| Crystal | Symmetry | System | experimental value | Functional | Result |
|---|---|---|---|---|---|
| Na2CuP | Cmcm | - | - | r²SCAN | clamped-ion permittivity ε_∞ computed with the r2SCAN functional 8.87 |
| Cs2GeP2 | Ibam | - | - | HSE06 | computed band-gap energy 1.92 eV |
| ZnIn2Br4 | P21 | - | - | r2SCAN+rVV10 | cell volume per atom 31.5 Å^3/atom |
| YInS2 | R-3m | start: r²SCAN | - | G0W0 from r2SCAN | smallest direct quasiparticle gap from G0W0 on top of r2SCAN 3.22 eV; direct QP gap minus fundamental QP gap (G_0W_0 from r2SCAN) 1.29 eV |
| TiMoBe4 | F-43m | - | - | GGA-PBEsol | lowest optical phonon frequency ω_opt(Γ) 243 cm-1; maximum phonon frequency ω_max at the Gamma point (no NAC) 722 cm-1; root mean square phonon frequency ω_rms 422 cm-1 |
| CaWO4 | I41/amd | - | CaWO4 (I41/a): highest zone-centre phonon = 911 cm⁻¹ (room-temperature Raman scattering) | r2SCAN+rVV10 | maximum phonon frequency ω_max at the Gamma point (no NAC) 984 cm-1; dominant Raman peak position (120–400 cm⁻¹ window) 330 cm-1; differential Raman cross-section per unit volume of the most intense peak between 120 and 400 cm⁻¹ 103.1 10⁻⁹ per cm and steradian; combined scattering efficiency of all Raman peaks from 120 to 400 cm⁻¹ (longitudinal optical phonons omitted) 189.8 10⁻⁹ per cm and steradian; integrated intensity of the strongest Raman peak between 120 and 400 cm⁻¹ relative to the whole spectrum 23 % |
| ScMg2 | I4/mmm | - | - | r²SCAN | formation energy per atom -0.03 eV per atom |
| Na2LiBe2F7 | P-421m | - | - | r²SCAN | crystallographic density D_x 2.49 g cm⁻³; E_hull (compound itself excluded from the hull) 4 meV atom⁻¹; cohesive energy 4.77 eV per atom |